First-principles data

DFT (PBE) run on PbSnGe2 (Pmm2), -0.8% [001] uniaxial strain finished: longest Sn–X distance (X = first-shell neighbor) = 2.907 Å, avg. transverse strain εT = 0.301 %
DFT (PBE) run on rock-salt zirconium(III) nitride finished: mean atomic volume = 12.1 Å3/atom [measured: volume = 11.99 Å³/atom (diffraction)]
DFT (PBEsol) run on WSeTe, ultrathin sheet finished: wavenumber of the lowest-lying optical phonon at the Brillouin zone centre (negative if imaginary) = 139.7 1/cm
DFT (PBEsol) run on Ga6AsN5 (P31m), -1.2% biaxial strain in the (0001) plane finished: lattice strain perpendicular to the (0001) planes = 0.582 %